Calculated properties

We ran GGA-PBEsol on CdBeSSe in P3m1 and found that its elastic stiffness constant C13 is 43.02 GPa, its elastic stiffness constant C33 is 161.1 GPa, its elastic stiffness constant C44 is 23.67 GPa, its Poisson's ratio (Hill) is 0.322, its aggregate compressional wave velocity VP is 4.556 km/s and its aggregate shear-wave velocity VS is 2.337 km/s. When CdPTe3 in C2/m is calculated with PBE+D3(BJ), the shortest bond length from Cd to its first coordination sphere is 2.993 Å and the longest Cd bond length in the first coordination shell is 3.010 Å. When tetragonal GaTlAs2 in P4/mmm, tetragonal is calculated with GGA-PBE (remark: doubtful: it includes the strain energy of another functional's geometry), the formation energy per atom is 0.12 eV atom⁻¹. When tetragonal ordered Zr0.5Ti0.5O2 in I-4m2, tetragonal is calculated with PET-OMAD-S (machine-learned potential), the atomic volume is 12.7 Å³/atom. We ran HSE06@PBE on orthorhombic Sn3HfO8 in Cmmm, orthorhombic ((001) biaxial strain, ε = -1%) and found that its calculated Eg is 3.42 eV. When Co7NiSi8 in R3 (-0.75% biaxial strain in the (0001) plane) is calculated with GGA-PBEsol, the unit cell dimension a is 6.161 Å, the lattice parameter c is 15.34 Å, the D_calc is 6.875 g/cc, the average distance from each atom to its closest neighbor is 2.294 Å, the shortest bond length from Co to its first coordination sphere is 2.283 Å and the longest Co bond length in the first coordination shell is 2.716 Å. When Al2PSb in P4/mmm (at 1.5 GPa) is calculated with GGA-PBEsol, the unit cell dimension a is 3.813 Å, the lattice parameter c is 5.352 Å, the D_calc is 4.412 g/cc, the average distance from each atom to its closest neighbor is 2.676 Å, the shortest bond length from Al to its first coordination sphere is 2.676 Å and the longest Al bond length in the first coordination shell is 2.696 Å. When orthorhombic TiSiO4 in Cmmm, orthorhombic ((010) biaxial strain, ε = -1.5%) is calculated with HSE03, the calculated Eg is 2.40 eV. When YInAlN3 in Imm2 is calculated with r2SCAN+rVV10, the calculated Eg is 1.69 eV. We ran MACE-MPA-0 (machine-learned potential) on rhombohedral SnMgAs2 in R3m, rhombohedral (uniaxial strain ∥ [0001]: +3%) and found that its atomic volume is 29.2 Å³/atom. We ran PBE0@PBE on trigonal BiAlO4 in P3_221, trigonal (lattice parameters set to AlSbO4 values) and found that its calculated smallest valence-to-conduction band gap at the same k-point is 3.581 eV. As measured, unstrained BaTiO3 (Amm2) has a volume of 12.87 Å³/atom (diffraction). When BaTiO3 in Amm2 (+3% uniaxial strain along [010]) is calculated with GGA-PBEsol, the atomic volume is 13.2 Å³/atom. We ran PBE+D3+SOC on CdZnS2 in P3m1 (at 6 GPa) and found that its hole eff. mass (directional harmonic avg.) is 0.516 mₑ. When cubic ZnAgCd2 in Fm-3m, cubic is calculated with PET-OMAD-S (machine-learned potential) (remark: without LO-TO splitting), the maximum zone-center phonon frequency (no LO-TO splitting) is 136 cm⁻¹. We ran PET-OMat-S (machine-learned potential) on Li2CrCoP2 in P-4m2 (remark: without LO-TO splitting) and found that its maximum zone-center phonon frequency (no LO-TO splitting) is 389 cm⁻¹. We ran GGA-PBEsol on monoclinic ordered Mg0.6Zn0.4O in C2/m, monoclinic (uniaxial strain ∥ [001]: +1.5%) and found that its unit cell dimension a is 9.954 Å, its unit-cell parameter b is 2.988 Å, its lattice parameter c is 7.438 Å, its D_calc is 4.915 g/cc, its average distance from each atom to its closest neighbor is 2.111 Å and its shortest bond length from O to its first coordination sphere is 2.094 Å. We ran GGA-PBE on tetragonal Zr2CN in P4/mmm, tetragonal (uniaxially strained by +3% along [001], zero transverse strain) and found that its mean density of states in a window of roughly ±0.2 eV centred on EF is 0.261 states/eV per atom, its mean magnitude of the group velocity on the Fermi surface is 7.876 10⁵ m/s, its elastic strain energy is 15.79 meV per atom and its uniaxial stress σ (positive in tension) is 12.73 GPa. Measurements on unstrained SiC (3C, F-43m) find a band gap of 2.3 eV (indirect). When 3C-SiC in F-43m (+2% uniaxial strain along [001], other dimensions held) is calculated with HSE06@PBE, the calculated Eg is 2.17 eV. We ran PET-OMAD-S+D3(BJ) (machine-learned potential) on orthorhombic Cd2SbVAs4 in Pmm2, orthorhombic (remark: without LO-TO splitting) and found that its maximum zone-center phonon frequency (no LO-TO splitting) is 377 cm⁻¹. We ran PBE+D3(BJ) on trigonal Pt3ZrSe5Te3 in P3m1, trigonal ((0001) biaxial strain, ε = +1%) and found that its atomic volume is 23.0 Å³/atom. We ran BLYP on hexagonal ZnNaP in P6_3mc, hexagonal and found that its elastic stiffness constant C13 is 4.30 GPa, its elastic stiffness constant C33 is 49.62 GPa, its elastic stiffness constant C44 is 5.42 GPa and its Poisson's ratio (Hill) is 0.273. We ran DFT-LDA on cubic AuLi3 in Fm-3m, cubic (remark: without LO-TO splitting) and found that its maximum zone-center phonon frequency (no LO-TO splitting) is 420 cm⁻¹. We ran GGA-PBE on Hf2VMoSi4 in Pmmm and found that its mean density of states in a window of roughly ±0.2 eV centred on EF is 0.815 states/eV per atom. We ran GW (G₀W₀@PBEsol) on rhombohedral WHfLi2O6 in R3, rhombohedral and found that its calculated smallest valence-to-conduction band gap at the same k-point is 4.814 eV. We ran LAK on tetragonal Hf2Ti3C2N3 in I4/mmm, tetragonal ((001) biaxial strain, ε = +0.8%) and found that its mean density of states in a window of roughly ±0.2 eV centred on EF is 0.351 states/eV per atom, its elastic strain energy is 2.249 meV per atom and its half-trace of the in-plane stress tensor (compression negative) is 4.487 GPa. We ran WC on hexagonal IrRu in P-6m2, hexagonal ((10-10) biaxial strain, ε = +1%) and found that its mean density of states in a window of roughly ±0.2 eV centred on EF is 0.898 states/eV per atom and its mean magnitude of the group velocity on the Fermi surface is 5.486 10⁵ m/s. We ran r²SCAN on orthorhombic CoRe2Ca3O9 in Cmcm, orthorhombic and found that its magnetization M is 0.19 μB/atom. We ran GGA-PBEsol on alpha-Sn2P2O7 in P2_1/c, monoclinic ((001) biaxial strain, ε = +1.5%) and found that its longest Sn bond length in the first coordination shell is 2.243 Å and its relative change in the (001) interplanar spacing is -0.330 %. We ran PET-OMAD-S+D3(BJ) (machine-learned potential) on orthorhombic ordered Sr0.75Ca0.25Se in Cmmm, orthorhombic (remark: without LO-TO splitting) and found that its maximum zone-center phonon frequency (no LO-TO splitting) is 206 cm⁻¹. We ran optB88-vdW on trigonal WSSe in P-3m1, trigonal and found that its atomic volume is 19.8 Å³/atom. We ran r²SCAN on tetragonal In2KCSb in P4mm, tetragonal ((001) biaxial strain, ε = +1.5%) and found that its relative change in the (001) interplanar spacing is -1.925 %. We ran r²SCAN on a 2D slab of ordered W0.5Mo0.5Se2 (in-plane εxx = εyy = +3%) and found that its conduction-band effective mass is 0.36 mₑ.